Computed values

[DFT (r2SCAN)] hafnium(IV) oxide (Pnma, orthorhombic): V/N = 11.1 Å^3/atom [experiment: HfO2 (P21/c): volume 11.53 Å³/atom (diffraction)]
[r²SCAN, of the electrons alone, at long wavelengths] ZnGeTe2 (P3m1, trigonal): optical birefringence = 0.467, optical refractive index = 3.781
[phonons alone in PBEsol, at 300 K] Sr2AgO2I2 (I4/mmm, tetragonal): electron mean free path at 300 K = 12.8 nm
[r²SCAN+rVV10] Na2WSe4 (Pnma, orthorhombic) (remark: without LO-TO splitting): highest Γ-point phonon frequency = 322 cm-1
[DFT (r2SCAN)] MgCu2-type ZrV2: E_f = 0.06 eV/atom
[DFT (r2SCAN)] LiNbPtZn (F-43m, cubic): magnetic moment = 0.00 μ_B/atom
[hybrid DFT (HSE06)] InTaOF4 (P-1, triclinic): calculated smallest direct band-gap energy E_g,dir = 3.21 eV, calculated band-gap energy (incl. SOC) = 2.88 eV
[DFT (r2SCAN)] Ba2BiNbO6 (Fm-3m, cubic): V/N = 15.9 Å^3/atom
[DFT (r2SCAN)] CrMn2P12 (C2/c): E_f = -0.27 eV/atom
[DFT (r2SCAN)] Y2CCl (R-3m, rhombohedral): magnetic moment = 0.00 μ_B/atom
[DFT (r2SCAN)] AgTaWO6 (Imm2) (remark: without LO-TO splitting): highest Γ-point phonon frequency = 976 cm-1
[BEEF-vdW] β-Sc(IO3)3 (P63): E_f = -0.94 eV/atom
[DFT (r2SCAN)] CuBi (Pmma, orthorhombic): hyperbolic window width ΔE = 0.00 eV, chroma √(a*² + b*²) = 2, CIE 1976 lightness (L*) = 81, CIELAB a* = 1, color coordinate b* = -2, smallest principal plasma frequency ħω_p = 2.57 eV
[r²SCAN's bands fitted to HSE06's (with spin-orbit coupling)] Na2PtH4 (I4/mmm), temperature: 600, bands: hse06, doping: 20: HSE06+SOC band gap of the bands used (negative for band overlap) = 2.94 eV
[DFT (r2SCAN)] Zn2BeH2F4 (C2, monoclinic): density = 3.37 g/cm3, decomposition energy (negative if stable) = 55 meV/atom, cohesive energy per atom = 3.64 eV/atom
[DFT (r2SCAN)] SrCoO2 (Cmmm, orthorhombic): magnetic moment = 0.00 μ_B/atom
[DFT (r2SCAN)] LiIrGa (P63/mmc): imaginary part of the interband dielectric function averaged over 800–2500 nm = 22.4, ⟨σ_abs⟩/V over the 700–1350 nm band for a small sphere in H₂O = 6.1 μm² per μm³, ⟨σ_abs⟩/V over the 400–700 nm band for a small sphere in H₂O = 21.9 μm² per μm³
[DFT (PBEsol)] Hf2PdH2 (I4/mmm): E_f = -0.59 eV/atom
[hybrid DFT (HSE06)] thorium ditelluride (Fm-3m, cubic): E_f = -1.36 eV/atom
[hybrid DFT (HSE06)] Ag2HgSiTe4 (P-42m): calculated smallest direct band-gap energy E_g,dir = 0.77 eV
[DFT (r2SCAN)] BaPt2Ga2 (I4/mmm, tetragonal): calculated bandgap energy = 0.00 eV
[r²SCAN+rVV10] KCu2NbSe4 (Ama2, orthorhombic): density = 4.72 g/cm3, decomposition energy (negative if stable) = -3 meV/atom, cohesive energy per atom = 4.18 eV/atom
[DFT (r2SCAN)] RuIrBe2 (Fm-3m, cubic): V/N = 10.7 Å^3/atom
[Boltzmann equation in PET-MAD, on a structure that the potential relaxed and DFT didn't] CsZnGaSe3 (Amm2, orthorhombic), temperature: 300: MLIP-BTE fraction of phonon thermal conductivity arising from intermode tunneling at 300 K = 25 %, fraction of the scattering of heat-carrying phonons arising from four-phonon (4ph) processes at 300 K in a Boltzmann transport calculation with a machine learning interatomic potential (MLIP) = 17 %, phonon mean free path at 50% cumulative lattice thermal conductivity at 300 K (BTE, machine-learning potential) = 7.6 nm
[DFT (r2SCAN)] NaSrP (P-62m, hexagonal): density = 3.09 g/cm3, decomposition energy (negative if stable) = -81 meV/atom, cohesive energy per atom = 3.07 eV/atom
[DFT (r2SCAN)] caesium metaarsenite (P-4, tetragonal): E_f = -1.61 eV/atom
[r²SCAN+rVV10] oxovanadium(V) phosphate (P4/nmm, tetragonal): V/N = 11.4 Å^3/atom [experiment: VO(PO4) (Pnma): volume 11.87 Å³/atom (diffraction)]
[r²SCAN+rVV10] Li2CeBr2Cl4 (C2/m, monoclinic): V/N = 24.6 Å^3/atom
[hybrid DFT (HSE06)] Hg3TiMoO2F8 (Pc, monoclinic): calculated bandgap energy = 3.29 eV
[DFT (PBEsol)] orthorhombic perovskite HoTiO3, compare: elements (remark: 4f levels left out): PBEsol equilibrium volume = 11.15 Å^3/atom, E_f (PBEsol) = -3.329 eV/atom
[PBE, from the optical spectrum] BaCa2Au4 (Immm, orthorhombic), wavelength: 633, thickness: 10: free-carrier plasma frequency ω_p = 3.60 eV
[a calculation of effective masses (r²SCAN on HSE06's structure, without spin-orbit coupling)] K2RhInH6 (Fm-3m, cubic): hole effective mass in the lightest direction = 0.12 m_e, m_h* along the heaviest direction = 0.12 m_e, separation ΔE between the top valence band and the next lower band at the hole band edge = 1.74 eV, minimum energy separation to the next conduction band for states near the CBM = 0.00 eV, smallest energy separation to the next band among states near the valence band maximum = 1.64 eV, energy separation between the CBM and the opposite-spin conduction band edge = 0.00 eV